formula & symmetry & system & observed & theory & remark & ΔH$_f$ [eV/atom] \\
\hline
B$_4$N$_3$Sb & #44 & - & - & PBE+D3(BJ) & - & 0.12 \\
AlN$_4$Sc$_2$Y & #10 & - & - & PET-OMAD-S (machine-learned potential) & - & -1.69 \\
orthorhombic perovskite HfO$_3$Sr & #62 & - & formation enthalpy = -1784 kJ/mol (298 K, Kubaschewski's thermochemical tables) & DFT (PBEsol) & - & -3.51 \\
Al$_3$MnO$_6$ & #146 & - & - & DFT (PBE) & - & -2.62 \\
HfZrTiSe6 & P3m1 & - & - & DFT (PBE) & - & -0.91 \\
CNNbTi & #160 & - & - & PET-MAD-S 1.6 (machine-learned potential) & - & -1.26 \\
Si$_8$TaTi$_3$ & #25 & - & - & SCAN & doubtful: it includes the strain energy of another functional's geometry & -0.45 \\
CdO$_6$Sc$_2$Sn & #187 & - & - & rev-vdW-DF2 & doubtful: it includes the strain energy of another functional's geometry & -2.39 \\
CGe$_2$O$_6$ & #21 & - & - & DFT (PBEsol) & - & -1.30 \\
scheelite-type INaO$_4$ & #88 & - & formation enthalpy = -429.3 kJ/mol (298.15 K) & MACE-MPA-0 (machine-learned potential) & - & -0.84 \\
IrSi$_4$Ta$_2$Zr & #6 & - & - & DFT (r2SCAN) & doubtful: it includes the strain energy of another functional's geometry & -0.46 \\
Ti2S3Se & - & sheet & - & DFT (PBEsol) & - & -1.32 \\
Cu6PdSn & P4/mmm & - & - & DFT (PBE) & - & -0.03 \\
Ge$_3$O$_4$Sn & #6 & - & - & rev-vdW-DF2 & - & -1.30 \\
orthorhombic VNbTaHfO₈ & Cmm2 & - & - & BLYP & doubtful: it includes the strain energy of another functional's geometry & -3.04 \\
Ca$_3$SeSi & #156 & - & - & DFT (r2SCAN) & - & -0.96 \\
TaVS5 & Pm & - & - & DFT (LDA) & - & -0.66 \\
MoN$_3$Zr$_2$ & #164 & - & - & DFT (PBEsol) & doubtful: it includes the strain energy of another functional's geometry & -1.61 \\
HfO$_6$Zr$_2$ & #164 & - & - & DFT (LDA) & doubtful: it includes the strain energy of another functional's geometry & -3.85 \\
O$_3$Sb$_2$ & #132 & - & O3Sb2 (phase not stated): formation enthalpy = -165.4 kcal/mol (291 K) & revTPSS & doubtful: it includes the strain energy of another functional's geometry & -1.07 \\
HfSe$_8$SnZr$_2$ & #82 & - & - & DFT (r2SCAN) & doubtful: it includes the strain energy of another functional's geometry & -1.07 \\
B$_3$N$_2$Sb & #12 & - & - & DFT (LDA) & - & -0.60 \\
AsNaPb & #129 & - & - & SevenNet-0 (machine-learned potential) & doubtful: it relaxed to a cell whose proportions differ from the given one's by over 8% & -0.21 \\
GeHfO$_8$Si$_2$ & #119 & - & - & DFT (PBE) & - & -2.42 \\